First-principles data

crystal, symmetry, system, theory, remark, result, experimental value
Cs2Li2TiO4, P-1, "As substituting for O (site 2 of 4), 1 in 16", hybrid DFT (HSE06), doubtful: it relaxed to a cell whose proportions differ from the given one's by over 8%, substitutional energy 4.73 eV, -
(1 1 0)-oriented Au2AgZn surface, "P4/mmm, no. 123", thickness t = 10.4 Å, PET-OMat-S (machine-learned potential), -, surface formation energy 0.81 J/m^2, -
Li4CuBr5, "R3m, no. 160", "tellurium substituting for bromine (TeBr) (site 3 of 5), site fraction 1/15", MACE-MPA-0+D3(BJ) (machine-learned potential), -, substitutional energy 1.47 eV, -
RbZn2BO3Br2, "R32, no. 155", -, hybrid DFT (HSE06), -, unit cell dimension a 4.994 angstrom; unit-cell parameter c 29.81 angstrom, "a = 4.982, c = 29.2 Å (single crystal, 293 K, single-crystal X-ray diffraction)"
Cs2PtF4Cl2, I4/mmm, "(100) surface, 7.0 Å film", DFT (LDA), -, EA 4.60 eV, -
(10-10)-oriented NiSn3 surface, "P63/m, no. 176", thickness t = 12.2 Å, PET-OMat-S (machine-learned potential), -, surface formation energy 0.30 J/m^2, -
(11-20)-oriented SrPt2Si surface, "P6222, no. 180", thickness t = 4.1 Å, r2SCAN+SOC, doubtful: it includes the strain energy of another functional's geometry, surface formation energy 1.26 J/m^2, -
TiV2Mn, "Immm, no. 71", -, DFT-PBEsol, -, lowest zone-centre optic mode frequency (negative when imaginary) 194.5 cm^-1, -
Pb5Sn2Se2Te5, "Cm, no. 8", "bismuth substituting for lead (BiPb) (site 2 of 5), site fraction 1/15", PET-OMat-S (machine-learned potential), -, substitutional energy 0.69 eV, -
LaTaGe, P4/nmm, "(100) surface, 4.0 Å film", BEEF-vdW, -, calculated energy band gap 0.00 eV, -
(1 0 0)-oriented Sc5SnTe5 surface, "C2/m, no. 12", thickness t = 12.2 Å, r2SCAN+SOC, doubtful: it includes the strain energy of another functional's geometry, surface formation energy 1.01 J/m^2, -
Ni2Si, "P-62m, no. 189", -, vdW-DF-cx, "doubtful: the average over energy may be far from the value at the Fermi level itself, and can even change the other way", electronic density of states near the Fermi level (within about 0.4 eV) 0.425 states/eV per atom, -